First-principles data

formula  space group  observed  functional  result
Pb2ZnO5  Cmcm  -  QSGW with the vertex  band gap by QSGW with the vertex 1.94 eV; least direct gap by QSGW with the vertex 2.16 eV
antifluorite magnesium silicide  -  band gap 0.77 eV (antifluorite, 0 K), smallest direct gap 2.17 eV  QSGW with the vertex  band gap by QSGW with the vertex 0.75 eV; least direct gap by QSGW with the vertex 2.46 eV
4H-silicon carbide  -  band gap 3.2 eV (4H, indirect); SiC (3C, F-43m): smallest direct gap 6.0 eV (298 K)  QSGW with the vertex  band gap by QSGW with the vertex 3.65 eV; least direct gap by QSGW with the vertex 4.87 eV
CdAlSbS  R3m  -  QSGW with the vertex  band gap by QSGW with the vertex 1.41 eV; least direct gap by QSGW with the vertex 1.41 eV
Sr2OTe  P4/nmm  -  QSGW with the vertex  band gap by QSGW with the vertex 3.99 eV; least direct gap by QSGW with the vertex 3.99 eV
Mg₃ZnTe₄  P-43m  -  QSGW with the vertex  band gap by QSGW with the vertex 3.46 eV; least direct gap by QSGW with the vertex 3.46 eV
GeSi7  P-43m  -  QSGW with the vertex  band gap by QSGW with the vertex 1.18 eV; least direct gap by QSGW with the vertex 1.18 eV
Na₂HgO₂  I4/mmm  -  QSGW with the vertex  band gap by QSGW with the vertex 4.55 eV; least direct gap by QSGW with the vertex 4.62 eV
InB₃O₆  C2  -  QSGW with the vertex  band gap by QSGW with the vertex 7.54 eV; least direct gap by QSGW with the vertex 7.91 eV
Mg₂ZnAs₂  P3m1  -  QSGW with the vertex  band gap by QSGW with the vertex 1.45 eV; least direct gap by QSGW with the vertex 1.66 eV
Ag₂ZnSiTe₄  I-4  -  QSGW with the vertex  band gap by QSGW with the vertex 1.89 eV; least direct gap by QSGW with the vertex 1.89 eV
In₂Ti₂O₇  Fd-3m  -  QSGW with the vertex  band gap by QSGW with the vertex 3.03 eV; least direct gap by QSGW with the vertex 3.31 eV
ZnSnAsP  I212121  -  QSGW with the vertex  band gap by QSGW with the vertex 1.25 eV; least direct gap by QSGW with the vertex 1.25 eV
Hg₂CdZnS₄  I-42m  -  QSGW with the vertex  band gap by QSGW with the vertex 1.70 eV; least direct gap by QSGW with the vertex 1.70 eV
chalcopyrite magnesium silicon nitride  -  MgSiN2 (Pna21): band gap 5.6 eV (X-ray emission and absorption), smallest direct gap 6.35 eV (film, optical transmittance)  QSGW with the vertex  band gap by QSGW with the vertex 6.03 eV; least direct gap by QSGW with the vertex 6.27 eV
MgCd7O8  P3m1  -  QSGW with the vertex  band gap by QSGW with the vertex 2.62 eV
InAl₂P₃  Cc  -  QSGW with the vertex  band gap by QSGW with the vertex 2.66 eV; least direct gap by QSGW with the vertex 2.83 eV
YAlN₂  Pmc2₁  -  QSGW with the vertex  band gap by QSGW with the vertex 3.37 eV; least direct gap by QSGW with the vertex 3.96 eV
Zn2GeSe4  I-42m  -  QSGW with the vertex  band gap by QSGW with the vertex 3.14 eV; least direct gap by QSGW with the vertex 3.14 eV
chalcopyrite ZnGeP2  I-42d  band gap 2.0 eV (single crystal, absorption edge and electroreflectance), smallest direct gap 2.37 eV (chalcopyrite, 298 K)  QSGW with the vertex  band gap by QSGW with the vertex 2.09 eV; least direct gap by QSGW with the vertex 2.18 eV
Sr3Al2O6  I4/mmm  Sr3Al2O6 (Pa-3): band gap 6.3 eV  QSGW with the vertex  band gap by QSGW with the vertex 5.50 eV; least direct gap by QSGW with the vertex 5.77 eV
AlGeTe3  P-31m  -  QSGW with the vertex  band gap by QSGW with the vertex 2.15 eV; least direct gap by QSGW with the vertex 2.21 eV
Ag2ZnGeTe4  I-4  -  QSGW with the vertex  band gap by QSGW with the vertex 1.13 eV; least direct gap by QSGW with the vertex 1.13 eV
SbSiTe₃  R-3  band gap 0.6 eV (powder, optical absorption edge)  QSGW with the vertex  band gap by QSGW with the vertex 1.20 eV; least direct gap by QSGW with the vertex 1.37 eV
CdZnSi₂P₄  I-4  -  QSGW with the vertex  band gap by QSGW with the vertex 2.36 eV; least direct gap by QSGW with the vertex 2.36 eV
Mg₃Cd₂Se₅  I-4m2  -  QSGW with the vertex  band gap by QSGW with the vertex 3.28 eV; least direct gap by QSGW with the vertex 3.28 eV
In₂Se₅  C2/m  -  QSGW with the vertex  band gap by QSGW with the vertex 1.70 eV; least direct gap by QSGW with the vertex 2.02 eV
Zr₃SnO₇  P2₁  -  QSGW with the vertex  band gap by QSGW with the vertex 5.16 eV; least direct gap by QSGW with the vertex 5.27 eV
SrZnSnSe₄  Ama2  SrZnSnSe4 (orthorhombic): band gap 1.82 eV  QSGW with the vertex  band gap by QSGW with the vertex 3.29 eV; least direct gap by QSGW with the vertex 3.30 eV
MgTiN₂  R-3m  -  QSGW with the vertex  band gap by QSGW with the vertex 1.47 eV; least direct gap by QSGW with the vertex 2.58 eV
LaZn₂PN₄  I-42m  -  QSGW with the vertex  band gap by QSGW with the vertex 3.83 eV; least direct gap by QSGW with the vertex 4.41 eV
In₃AsP₂  Cc  -  QSGW with the vertex  band gap by QSGW with the vertex 1.18 eV; least direct gap by QSGW with the vertex 1.18 eV